{"compound": "SnAuBa", "space_group": "Pnma, orthorhombic", "method": "DFT-r2SCAN", "density [g/cm³]": 8.69, "energy above competing phases [meV/atom]": 59, "cohesive energy [eV/atom]": 3.65, "states at Fermi level [per eV per atom]": 0.73}
{"compound": "Ag₃F₈", "space_group": "P1̄, triclinic", "method": "DFT-r2SCAN", "density [g/cm³]": 4.75, "cohesive energy [eV/atom]": 2.63}
{"compound": "CrAsO4", "space_group": "Cmmm", "method": "r2SCAN+U", "density [g/cm³]": 5.55}
{"compound": "Sn₂OF₂", "space_group": "Amm2, orthorhombic", "method": "HSE06+D3", "magnetic moment [μB/atom]": 0.00}
{"compound": "PtCuO₂", "space_group": "Pmmm, orthorhombic", "method": "DFT-r2SCAN", "largest atomic moment [μB]": 0.41, "magnetisation [T]": 0.00, "size of the spin polarisation at Fermi level [%]": 0.0, "lead of parallel spins over the best other order [meV per magnetic atom]": -14}
{"compound": "MnVB", "space_group": "P6̄2m, hexagonal", "method": "DFT-PBE", "bulk modulus [GPa]": 284}
{"compound": "GdCr(NH2)6", "space_group": "R-3", "method": "r2SCAN+rVV10", "magnetic moment [μB/atom]": 0.50}
{"compound": "TlNdC₄N₄", "space_group": "P4/nbm, tetragonal", "method": "DFT-r2SCAN", "density [g/cm³]": 4.29, "energy above competing phases [meV/atom]": 528}
{"compound": "CsAsO3", "space_group": "C2221", "method": "PET-MAD, harmonic (on a structure that the potential relaxed and DFT didn't)", "lowest optical phonon at Γ (negative if imaginary) by a learned potential [cm⁻¹]": 19, "highest phonon at Γ without the LO shift by a learned potential [cm⁻¹]": 933, "lowest phonon among the waves that double the cell (negative if imaginary) by a learned potential [cm⁻¹]": -20, "most imaginary phonon (negative, or 0 if there is none) by a learned potential [cm⁻¹]": -20, "top of the phonon spectrum by a learned potential [cm⁻¹]": 963}
{"compound": "Sr4NiRuO8", "space_group": "Cmmm", "method": "r2SCAN+U", "volume [Å³/atom]": 13.4}
{"compound": "Sc3Ni3BeSi2", "space_group": "P-62m", "method": "DFT-r2SCAN", "magnetic moment [μB/atom]": 0.00}
{"compound": "FeRa₃O₅", "space_group": "I4/mcm, tetragonal", "method": "DFT-r2SCAN", "remark": "the crystal is unstable", "energy to give off O2 [eV per molecule]": 4.80}
{"compound": "Al₂BeCuNi₄", "space_group": "R3̄m, rhombohedral", "system": "NSP calculation", "method": "DFT-r2SCAN", "formation energy [eV/atom]": -0.44}
{"compound": "ordered BaZr₀.₅Ti₀.₅S₃", "space_group": "P3m1, trigonal", "method": "r2SCAN+rVV10", "volume [Å³/atom]": 24.1}
{"compound": "HfPbBa₂O₆", "space_group": "P4/mbm, tetragonal", "method": "DFT-HSE06", "volume [Å³/atom]": 15.0}
{"compound": "Hg₃K₂Te₄", "space_group": "Ibam, orthorhombic", "method": "r2SCAN+rVV10", "volume [Å³/atom]": 35.2}
{"compound": "Co₅MnTi₂B₂", "space_group": "P4/mbm, tetragonal", "method": "DFT-PBE", "magnetic moment [μB/atom]": 0.51}
{"compound": "full-Heusler VFe₂Si", "system": "double counting: fixed, kelvin: 600", "method": "PBEsol+DMFT at 600 K with a fixed double counting", "magnetic ions' share of the states at the poorer edge of the gap by DMFT, taken as 0 if there is no gap or a wide band sets it [%]": 0.0}
{"compound": "zinc-blende palladium monohydride", "method": "DFT-r2SCAN", "volume [Å³/atom]": 9.4, "experiment": "PdH (Fm-3m): volume 8.52 Å³/atom (diffraction)"}
{"compound": "BeNi₂Ta", "space_group": "Fm3̄m, cubic", "method": "DFT-PBE", "volume [Å³/atom]": 12.2}
{"compound": "(C6O2Br4)(Cl2)", "space_group": "P21/c", "method": "r2SCAN+D4", "magnetic moment [μB/atom]": 0.00}
{"compound": "TlS (thallium monosulfide)", "space_group": "P6̄2m, hexagonal", "method": "HSE06 with spin-orbit coupling", "excess of the least direct gap over the band gap by HSE06 with spin-orbit coupling [eV]": 0.15, "narrowing of HSE06's band gap by spin-orbit coupling [eV]": 0.30}
{"compound": "PbSr₂S₃", "space_group": "P3̄m1, trigonal", "method": "r2SCAN+rVV10", "calculated band gap [eV]": 2.41}
{"compound": "Al₃O₄F", "space_group": "Cc, monoclinic", "method": "DFT-HSE06", "calculated band gap [eV]": 7.46}
{"compound": "Mn₂NiCl₆", "space_group": "P1̄, triclinic", "method": "r2SCAN+U+rVV10", "largest atomic moment [μB]": 4.46, "magnetisation [T]": 0.61, "lead of parallel spins over the best other order [meV per magnetic atom]": -23}
{"compound": "FeLa₂LiO₆", "space_group": "R3̄, rhombohedral", "method": "r2SCAN+U", "density [g/cm³]": 6.43, "energy above competing phases [meV/atom]": -28}
{"compound": "BiB₃O₆ (BiBO)", "space_group": "C2, monoclinic", "method": "r2SCAN+rVV10", "volume [Å³/atom]": 10.8, "experiment": "volume 11.13 Å³/atom (diffraction)"}
{"compound": "RbCaSb", "space_group": "P4/nmm", "method": "r2SCAN+rVV10", "density [g/cm³]": 3.40, "cohesive energy [eV/atom]": 2.94}
{"compound": "CdThBr6", "space_group": "P-31c", "method": "DFT-r2SCAN", "magnetic moment [μB/atom]": 0.00}
{"compound": "Li₂SiN₂", "space_group": "I4̄2d, tetragonal", "method": "DFT-r2SCAN", "density [g/cm³]": 2.57, "energy above competing phases [meV/atom]": 47, "cohesive energy [eV/atom]": 4.55}
{"compound": "Cs3Ru4P5", "space_group": "Im-3m", "method": "a learned potential, on a structure that the potential relaxed and DFT didn't", "volume by a learned potential, on a structure that it relaxed and DFT didn't [Å³ per atom]": 23.71, "formation energy by a learned potential, on a structure that it relaxed and DFT didn't [eV per atom]": -0.501, "energy above rivals by a learned potential, on a structure that it relaxed and DFT didn't [meV per atom]": 94}
{"compound": "CuTlSe₂", "space_group": "I4̄2d, tetragonal", "method": "DFT-HSE06", "calculated band gap [eV]": 0.00}